DFT results

Compound; Space group; System; Theory; Remark; Cell volume per atom [A^3/atom]; experiment
CaGe2Si2; P6_3/mmc, #194; -; PBEsol; -; 20; -
Sr3Ga2S6; I4/mmm, #139; -; HSE06; -; 24; -
Cu2HgSiS4; I-42m, #121; -; r2SCAN; -; 19; -
ZrTiNi; P4/nmm, #129; -; PET-OMat-S (machine-learned potential); -; 17; -
CaAg3Al2; Cmmm, #65; -; PBEsol; -; 19; -
Ba3Mg2Cu2As4; P-3m1, #164; -; Hartree-Fock; -; 29; -
Ba2BiNbO6; R-3; -2% biaxial strain in the (0001) plane; PBEsol; -; 15; -
SrHg2Ge2; I4/mmm, #139; -; PBEsol; -; 24; -
CoIrPt8; P4/m, #83; -; SevenNet-0 (machine-learned potential); -; 15; -
BaZrO3; R-3, #148; -; r2SCAN+D3(BJ)-ATM; -; 16; BaZrO3 (Pm-3m): volume = 14.73 Å³/atom (diffraction)
InGa3P4; Pmm2, #25; -; PBEsol; -; 21; -
YZrTe; P4/nmm; -; MACE-MPA-0 (machine-learned potential); -; 25; -
CaMg2VO4; Cmmm, #65; -; HISS; not the ground state; 11; -
YScIn2N4; R3m, #160; uniaxial strain ε = -2% along [0001]; r2SCAN; -; 13; -
TiRh2Si; Fmmm, #69; -; SevenNet-0 (machine-learned potential); -; 14; -
CCl4; I-42m; -; rVV10; -; 24; -